Calculated properties

At the HSE level, Zn₅Se₂Te₃ in #160 shows a calculated Eg^dir of 1.546 eV.

At the GGA-PBEsol level, WAlO₄ in #12 (under biaxial strain of +1% in the (010) plane, other dimensions fixed) shows a calculated Eg^dir of 1.091 eV.

According to PBE0, CaGeO3 in R-3 has a calculated Eg^dir of 6.958 eV.

According to DD-r2SCANH+SOC, HPbSeCl in #12 (-1.5% (001) biaxial strain) has a calculated Eg^dir of 2.837 eV.

At the LDA level, YWN₃ in #6 shows a calculated Eg^dir of 0.885 eV.

As measured, As2Se3 (phase not stated) has a smallest direct gap of 2.0 eV (single crystal, 300 K, optical absorption). According to LAK, As2Se3 in R-3m has a calculated Eg^dir of 0.793 eV.

As measured, WSe2 (P63/mmc) has a smallest direct gap of 1.62 eV (300 K, piezoreflectance). According to evGW@r2SCAN, 2H-WSe₂ has a calculated Eg^dir of 2.082 eV.

According to mBJ, wolframite InTaO4 in P2/c (+6.75% shear strain between [100] and [010]) has a calculated Eg^dir of 5.416 eV.

According to r2SCAN0+SOC, In2Si2O7 in Fd-3m has a calculated Eg^dir of 5.604 eV.

At the DD-RSH-CAM level, Mg₂CdHgSe₄ in #6 (+1.5% (100) biaxial strain) shows a calculated Eg^dir of 2.286 eV.

Measurements on unstrained HfSe2 (1T, P-3m1) find a smallest direct gap of 2.02 eV (reflectivity). According to SCAN+rVV10, 1T-HfSe₂ in #164 (ε_[0001] = -0.5%, uniaxial) has a calculated Eg^dir of 1.726 eV.

As measured, unstrained CdS (P63mc) has a band gap of 2.4 eV (295 K). According to GGA-PBEsol, wurtzite CdS in #186 (under biaxial strain of +4.5% in the (0001) plane, other dimensions fixed) has a calculated Eg^dir of 0.872 eV.

At the r²SCAN level, Sr₃PbO₄ in #38 (+4.5% (100) biaxial strain) shows a calculated Eg^dir of 2.447 eV.

At the HSE level, ZrGeO4 in C2221 (on the lattice of TiGeO4) shows a calculated Eg^dir of 6.394 eV.

According to HISS, BaSr₂I₆ in #166 has a calculated Eg^dir of 5.194 eV.

According to HSE, Ga₂Al₂N₃P in #8 has a calculated Eg^dir of 0.637 eV.

According to vdW-DF2, Pb2SiS4 in P21/m has a calculated Eg^dir of 1.679 eV.

According to HSE, CsCuCdSe₂ in #67 has a calculated Eg^dir of 3.134 eV.

In experiments on MgSiO3 (enstatite, Pbca), the band gap is 8.8 eV (300 K, normal-incidence specular reflectance). At the r2SCAN+D3(BJ)-ATM level, bridgmanite (MgSiO₃) in #62 shows a calculated Eg^dir of 7.086 eV.

At the PBEsol+SOC level, K₂TaSCl₅ in #107 (with the lattice vectors of Rb₂TaSCl₅) shows a calculated Eg^dir of 2.099 eV.

According to HSE, AgIrS₂ in #164 (with the lattice vectors of NaIrS₂) has a calculated Eg^dir of 1.625 eV.

At the HSE level, Cu₄ZrS₄ in #121 shows a calculated Eg^dir of 3.009 eV.

According to LDA, CdPSeTe₂ in #12 has a calculated Eg^dir of 0.469 eV.

At the QSGW level, ZnPbO₃ in #148 shows a calculated Eg^dir of 2.222 eV.